Calculated properties

compound; space group; case; method; remark; result; expt.
monoclinic Ag₂Au₂Zn; No. 15; -; r2SCAN meta-GGA; -; volume 17 Å³ per atom; -
RbSbF5; P1; (211) surface; r2SCAN+rVV10; -; surface energy 0.3 J/m²; -
Na4Ge2Te5; P-1; (100) surface; r2SCAN+rVV10; -; surface energy 0.3 J/m²; -
triclinic BaGa₂S₆Si; No. 1; -; r2SCAN meta-GGA; -; formation energy -1.2 eV per atom; -
monoclinic La₂Ru₂U; No. 15; -; r2SCAN meta-GGA; -; volume 25 Å³ per atom; -
tetragonal Al₇CuSr₂; No. 99; -; r2SCAN meta-GGA; -; magnetic moment 0.0 μB per atom; -
cubic Ba₃O₁₂Ta₄; No. 229; -; r2SCAN+rVV10; -; formation energy -3.3 eV per atom; -
GaAl31Sb16P16; C2; -; HSEsol; -; formation energy -0.4 eV per atom; -
rhombohedral BiS₃Sc; No. 161; (011̄2) surface; r2SCAN meta-GGA; -; surface energy 0.4 J/m²; -
LuScO2I2; C2/m; -; r2SCAN+rVV10; -; "density 5.93 g/cm³; energy above competing phases 6 meV/atom; cohesive energy 5.76 eV/atom"; -
monoclinic Ba₇Mo₄O₁₉; No. 12; -; r2SCAN meta-GGA; -; "density 6.16 g/cm³; energy above competing phases 4 meV/atom; cohesive energy 5.83 eV/atom"; -
hexagonal CuS₂Sc₄; No. 194; -; r2SCAN meta-GGA; -; formation energy -1.2 eV per atom; -
monoclinic C₄Ti₂V₃; No. 12; -; r2SCAN meta-GGA; -; volume 10 Å³ per atom; -
orthorhombic CsI₅; No. 63; (001) surface; r2SCAN+rVV10; -; surface energy 0.1 J/m²; -
trigonal scandium tellurate; No. 150; -; r2SCAN+rVV10; -; calculated band gap 3.7 eV; -
monoclinic Ag₈F₂₈Sc₄TiZn₃; No. 6; -; HSE06 hybrid DFT; -; calculated least direct gap 1.10 eV; -
orthorhombic ordered Hf₀.₅Ti₁.₅N; No. 38; -; DFT (PBEsol); -; "density 7.57 g/cm³; energy above competing phases 27 meV/atom; states at Fermi level 0.47 per eV per atom"; -
tetragonal B₂Co₅GaSc₂; No. 127; (311) surface, nonmagnetic calculation; DFT (PBEsol); -; surface energy 2.5 J/m²; -
cubic GeNb; No. 198; -; r2SCAN meta-GGA; -; mean energy of a set of vacancies 2.63 eV; -
triclinic BiCuO₈W₂; No. 2; -; HSE06 hybrid DFT; -; volume 13 Å³ per atom; BiCuO8W2 (P1): volume = 13.12 Å³/atom (diffraction)
monoclinic IrSbSe₄; No. 12; (100) surface; band alignment in G0W0 (on r2SCAN's bands); -; "ionisation energy by G0W0 at the most stable face 6.05 eV; electron affinity by G0W0 5.06 eV"; -
Ba3SrTa2O9; P-3m1; (01-12) surface; r2SCAN meta-GGA; -; surface energy 0.8 J/m²; -
orthorhombic CrGe₂₃N₂₄V₇₂; No. 42; -; r2SCAN meta-GGA; the magnetic order is undecided; magnetic moment 0.0 μB per atom; -
triclinic C₈Hf₁₅N₈Pt; No. 1; -; DFT (PBEsol); -; formation energy -1.3 eV per atom; -